Calculated properties

## ordered Mg$_{0.25}$Zn$_{0.75}$S (Pmm2)
DFT-PBE results
theoretical band gap E$_{g}$: 2.27 eV
observed: Mg0.25Zn0.75S (alloy, P63mc): band gap = 3.95 eV (film, 300 K, optical transmission)

## Ti3V2CN4 (R3m)
DFT-PBEsol results
theoretical band gap E$_{g}$: 0.00 eV

## tungsten triselenide (P-1)
B3LYP results
remark: doubtful: the run may have ended in a false, metastable or unconverged electronic or spin state
theoretical band gap E$_{g}$: 0.00 eV

## ordered WSe$_{1.5}$S$_{0.5}$, isolated sheet, +1% biaxial strain in its plane
GFN1-xTB (tight binding) results
theoretical band gap E$_{g}$: 1.92 eV

## Cd$_{2}$ZnSTe$_{2}$ (Imm2), -2% biaxial strain in the (001) plane
HSE06@PBE results
theoretical band gap E$_{g}$: 1.42 eV

## Co-Ni-Al compound CoNi$_{3}$Al$_{4}$ (R-3m)
SCAN results
theoretical band gap E$_{g}$: 0.00 eV

## shcherbinaite (vanadium(V) oxide)
BLYP results
remark: doubtful: it relaxed to a cell whose proportions differ from the given one's by over 8%
theoretical band gap E$_{g}$: 1.95 eV
observed: optical gap = 2.3 eV (orthorhombic layered (Pmmn), single crystal, 300 K, transmission EELS)

## sodium zinc selenide (Na$_{2}$ZnSe$_{2}$) (P2$_{1}$/c)
HSE06@PBE results
theoretical band gap E$_{g}$: 2.57 eV
observed: Na2ZnSe2 (Ibam): band gap = 2.9 eV (powder, diffuse reflectance)

## ordered In$_{0.875}$Al$_{0.125}$As (Pmm2), +4.5% biaxial strain in the (001) plane, other dimensions held
WC results
theoretical band gap E$_{g}$: 0.00 eV

## Ba3LaBi2 (Immm)
DFT-PBE results
theoretical band gap E$_{g}$: 0.00 eV

## GeSi$_{5}$ (Imm2), +3.6% shear strain between [100] and [001]
GW (G₀W₀@PBEsol) results
theoretical band gap E$_{g}$: 0.81 eV

## Ga$_{2}$AsN (P-4m2)
DFT-PBE results
theoretical band gap E$_{g}$: 0.00 eV

## PtZrSSe$_{3}$, isolated sheet, +0.75% biaxial strain in its plane
HSE06@PBE results
theoretical band gap E$_{g}$: 1.28 eV

## wurtzite SiGe (P63mc), -1.5% uniaxial strain along [1-100]
DFT-HSE06 results
theoretical band gap E$_{g}$: 0.76 eV
observed: Si0.5Ge0.5 (alloy, amorphous): optical gap = 1.45 eV (film, hydrogenated a-Si,Ge:H, about 50 at.% Ge, glow discharge, Tauc plot)

## yttrium aluminum gallium nitride (YAlGa$_{2}$N$_{4}$) (I-4), +0.8% uniaxial strain along [001]
HSE06@PBE results
theoretical band gap E$_{g}$: 3.21 eV

## HSbTe3 (R-3)
WC results
theoretical band gap E$_{g}$: 0.00 eV

## ordered Hg$_{0.5}$Zn$_{0.5}$S$_{0.5}$Te$_{0.5}$ (Pmm2)
AM05 results
theoretical band gap E$_{g}$: 0.00 eV

## ordered Zr$_{0.5}$Ti$_{0.5}$C (P4/mmm)
DFT-r2SCAN results
theoretical band gap E$_{g}$: 0.00 eV

## titanium iridium nickel silicide (TiIr$_{2}$NiSi$_{4}$) (Pm), +1.12% shear strain between [100] and [010]
DFT-PBE results
theoretical band gap E$_{g}$: 0.00 eV

## Hf$_{3}$GeO$_{8}$ (Amm2), on the lattice of Hf3ZrO8
DFT-PBEsol results
theoretical band gap E$_{g}$: 2.03 eV

## HfSnSi$_{2}$O$_{8}$ (I-4m2)
DFT-HSE06 results
theoretical band gap E$_{g}$: 4.65 eV

## cinnabar-type mercury telluride
DFT-HSE06 results
theoretical band gap E$_{g}$: 1.06 eV
observed: HgTe (F-43m): band gap = 0.0 eV (300 K)

## rock-salt lithium chloride (Fm-3m), +1% uniaxial strain along [111]
GW (G₀W₀@LDA) results
theoretical band gap E$_{g}$: 8.92 eV
observed: unstrained LiCl (Fm-3m): band gap = 9.5 eV (approximate, exciton absorption not clearly separated, optical absorption)

## hafnia (Pca2$_{1}$)
TASK results
theoretical band gap E$_{g}$: 5.77 eV
observed: HfO2 (P21/c): band gap = 5.9 eV

## lanthanum gallate (Imma), -0.75% uniaxial strain along [001]
DFT-HSE06 results
theoretical band gap E$_{g}$: 4.91 eV
observed: unstrained LaGaO3 (orthorhombic perovskite, Pnma): band gap = 4.4 eV

## α-germanium telluride (R3m)
DFT-r2SCAN results
theoretical band gap E$_{g}$: 0.59 eV
observed: optical gap = 0.8 eV (crystalline, approximate absorption edge, probably Burstein-shifted above the true gap)

## WReSe4 (P-6m2)
HSEsol results
theoretical band gap E$_{g}$: 0.00 eV

## SnS2 (I-42d), -1.2% biaxial strain in the (001) plane
HSE06@PBE results
theoretical band gap E$_{g}$: 2.83 eV
observed: SnS2 (P-3m1): band gap = 2.22 eV (single crystal, n-type, grown by chlorine vapor transport)

## seifertite (SiO2) (Pbcn)
HSEsol results
theoretical band gap E$_{g}$: 7.68 eV
observed: SiO2 (quartz, P3121): band gap = 9.0 eV (approximate)

## bct Si (I4/mmm)
DFT-PBEsol results
remark: doubtful: the gap is so narrow that the bands may be crossed or inverted
theoretical band gap E$_{g}$: 0.14 eV
observed: Si (α): band gap = 1.1 eV

## tantalum nitride (P6$_{3}$/mmc), -1.5% biaxial strain in the (0001) plane
AM05 results
theoretical band gap E$_{g}$: 0.00 eV
observed: unstrained TaN (ε, hexagonal, P-62m): band gap = 0 eV (a metal, no gap)

## BaIn$_{2}$SiGe (I4mm)
DFT-PBEsol results
theoretical band gap E$_{g}$: 0.00 eV